Within TASK, CaMgZn2Se4 (space group Amm2, No. 38) (remark: doubtful) is found to have a harmonic mean of the directional hole effective masses of 1.653 m_0.
Within PBEsol, VCo (space group Pm-3m, No. 221) is found to have a D(E) averaged from about 0.4 eV below to about 0.4 eV above EF of 1.220 states/eV per atom, a near-EF spin polarization of 44.52 % and a maximum local spin moment of 1.215 Bohr magnetons.
The Sn_Al defect (site 1 of 2) in ordered AlAs0.25Sb0.75 (space group I-42m, No. 121) (site fraction 1/16) was studied in optB86b-vdW (remark: doubtful: it includes the strain energy of another functional's geometry), where its energy of substitution equals 1.11 eV.
Li4Mg4BiAs3 (space group P-43m, No. 215) was studied in PET-OMAD-S (machine-learned potential), where its K0 equals 43 GPa.
Within HISS, a neutral C interstitial in Ca3MgPd8 (space group Cm) (36-atom cell) is found to have a D(E) averaged from about 0.4 eV below to about 0.4 eV above EF of 0.309 states/eV per atom.
Within PBEsol, Pb6S2TeSe3 (space group C2) is found to have a mixing enthalpy with respect to C2/m Pb3SSe2 and C2/m Pb3STe2 of 5.791 meV/atom.
Within SCAN, Cs2Au2I5Br (space group Fmm2, No. 42) (remark: doubtful: the cells may differ in a second way, such as a distortion that only some of them made, so their differences needn't come from the stated change) is found to have a calculated band gap of 0.66 eV.
The (110) facet of half-Heusler HfPtPb (thickness t = 6.8 Å) was studied in r2SCAN, where its E_vac − EF equals 4.43 eV.
A free-standing 2D crystal of LaI3 (space group Cmcm, No. 63) (thickness 1 layer) was studied in MACE-MPA-0+D3(BJ) (machine-learned potential), where its enthalpy of formation equals -1.85 eV/atom.
A (100) film of RbCaSb (about 11 Å thick, with Sr for the outermost Ca) was studied in HSE06, where its calculated Eg^dir equals 1.514 eV.
Within PBE0, Pb3Zn2S2Te3 (space group Cm, No. 8) is found to have a calculated largest gap near EF of 2.069 eV and a calculated occupied-unoccupied gap of 2.069 eV.
Within HISS, Ni substituting for Cr in CrSbSe3 (space group Pnma) (1 in 8) is found to have a calculated largest gap near EF of 0.818 eV, a calculated occupied-unoccupied gap of 0.270 eV, a total spin magnetic moment of the cell of 22 Bohr magnetons and a maximum local spin moment of 3.203 Bohr magnetons. In the lab, undoped CrSbSe3 (Pnma) shows a band gap of 0.7 eV (polycrystal, resistivity against temperature).
Pd4Au5 (space group I4/mmm, No. 139) was studied in HISS, where its calculated band gap equals 0.00 eV.
Within LDA, the (0001) facet of trigonal Na3InCl6 (thickness t = 18.5 Å) is found to have an EA of 4.84 eV.
Within HSE06, the H_i⁰ defect in Zn2PBr (space group I-42d, No. 122) (calculated in a cell of 32 atoms) is found to have a calculated largest gap near EF of 1.415 eV, a calculated occupied-unoccupied gap of 0.859 eV, a total spin magnetic moment of the cell of 1 Bohr magnetons and a maximum local spin moment of 0.288 Bohr magnetons.
The (100) surface of ZrCoSi3 (space group Cmmm) (7.6 Å film) was studied in LDA (remark: doubtful: it includes the strain energy of another functional's geometry), where its γ_surf equals 2.17 J m-2.
Within DD-RSH-CAM, the Mg_Sn defect in cubic SnO2 (space group Pa-3, No. 205) (site fraction 1/16) is found to have a total spin magnetic moment of the cell of 2 Bohr magnetons.
The In_Rh⁰ defect in RhIn4 (space group P2/m, No. 10) (in the indium-rich limit, using a cell of 30 atoms) was studied in SOGGA (remark: doubtful: it includes the strain energy of another functional's geometry), where its formation energy E_f equals 0.69 eV.
The V_Cu⁰ defect (next to 6 Al, 3 Cu and 1 Ru) in RuCu4Al5 (space group Cm, No. 8) (relative to the pure elements, supercell of 30 atoms) was studied in PBEsol, where its formation energy E_f equals 1.47 eV.
Within r2SCAN, the Bi_Se defect (site 1 of 3) in a sheet of Hf2PtS3Se3 (site fraction 1/9) is found to have a length of lattice vector a of 3.645 angstrom, a lattice parameter b of 18.65 angstrom, a vertical distance between the top and bottom atoms of 3.873 angstrom, an average nearest-neighbor distance at the 3-coordinate dopant site of 3.006 angstrom and a relative change in area per atom of -0.226 %.
InAl4BAs6 (space group P3m1, No. 156) was studied in PBE0-1/3, where its calculated largest gap near EF equals 1.448 eV and its calculated occupied-unoccupied gap equals 1.448 eV.
Within HSE06, the (010) facet of CdZn3Se2Te2 (space group Cm, No. 8) (thickness t = 10.5 Å) is found to have an EA of 3.57 eV.
The (100) surface of LiCl2 (space group P-1) (10.5 Å film) was studied in HSE06, where its ionisation energy equals 8.12 eV.
Within r2SCAN, the Cd_Bi defect in Cu4Sn3Bi (space group Pmm2, No. 25) (site fraction 1/4) is found to have an energy of substitution of -0.23 eV.
A neutral Sc vacancy (site 1 of 2) in Sc3AsTe2 (space group C2/c) (36-atom cell, from the pure elements) was studied in r2SCAN, where its formation energy E_f equals 1.14 eV.
Within N12, the (311) facet of beta-Mg2Si (thickness t = 11.4 Å) is found to have a γ_surf of 1.34 J m-2.
Within PBEsol, RuCuAl4 (space group P4/nbm, No. 125) is found to have a K0 of 95 GPa.
Within PBEsol, the (100) facet of HfNiSi2 (space group P4/nmm, No. 129) (thickness t = 11.0 Å) is found to have a γ_surf of 2.16 J m-2.
SrCa4MgO6 (space group C2/m, No. 12) was studied in rigid-ion Morse (force field), where its Voigt–Reuss–Hill shear modulus equals 61.88 GPa, its Hill-averaged Young's modulus equals 156.9 GPa, its maximum phonon frequency at Γ (simulation cell) equals 568.0 cm^-1, its mixing enthalpy with respect to C2/m SrCa5O6 and C2/m SrMg5O6 equals 25.65 meV/atom, its VRH Poisson's ratio equals 0.268 and its longitudinal acoustic velocity (polycrystalline average) equals 7.194 km/s.
Within LDA, MgZnAgF5 (space group Cmc21, No. 36) (remark: doubtful) is found to have a harmonic mean of the directional hole effective masses of 3.545 m_0.
Within r2SCAN, the (11-20) facet of RbLi2BiCl6 (space group R-3, No. 148) (thickness t = 9.9 Å) (remark: doubtful: the cell's symmetry or starting geometry may have kept it from a lower structure) is found to have a calculated Eg^dir of 3.742 eV.
Within HSE06, the Pb_Y defect in YAP (YAlO3) (site fraction 1/8) is found to have a calculated largest gap near EF of 4.470 eV, a calculated occupied-unoccupied gap of 1.058 eV, a total spin magnetic moment of the cell of 1 Bohr magnetons and a maximum local spin moment of 0.220 Bohr magnetons.